Within DFT (r2SCAN), Zr4HfO10 (space group Immm, #71) (at a pressure of 12 GPa) is found to have a largest Zr–ligand distance in the first coordination shell of 2.174 Å and a relative volume change of -4.142 %.

Within DFT-PBEsol, Al4P3As (space group Amm2, #38) is found to have a compression modulus of 83 GPa.

TlAlH4 (space group I4/mcm, #140) (+4.5% isotropic strain within the (001) plane) was studied in DFT-PBE, where its calculated minimum direct band gap equals 0.367 eV.

PdAuAgBi (space group R-3m, #166) (at a pressure of 10 GPa) was studied in DFT-PBE, where its mean atomic volume equals 18.2 A^3/atom.

Mg2CdZnO4 (space group P4/mmm, #123) (under uniaxial strain of +2% in the [110] direction, other dimensions fixed) was studied in DFT-PBE, where its mean nearest-neighbor separation equals 2.228 Å, its d_min(Zn–first shell) equals 2.228 Å and its largest Zn–ligand distance in the first coordination shell equals 2.250 Å.

magnesium oxide (space group Fm-3m, #225) (at a pressure of 6 GPa) was studied in rigid-ion Morse (force field), where its mean atomic volume equals 9.2 A^3/atom. Experimentally, MgO (Fm-3m) at ambient pressure has a volume of 9.34 Å³/atom (diffraction).

Within DFT-PBEsol, ditungsten nitride (space group P-31m, #162) is found to have a heat of formation of -0.18 eV/atom. In the lab, W2N (Fm-3m) shows a formation enthalpy of -17 kcal/mol, or -0.246 eV/atom (298 K).

Within PET-OMat-S (machine-learned potential), nickel selenide (space group P42/mmc, #131) (-3% uniaxial strain parallel to [001]) (remark: without LO-TO splitting) is found to have a highest phonon wavenumber at q = 0 (without LO–TO splitting) of 310 cm-1.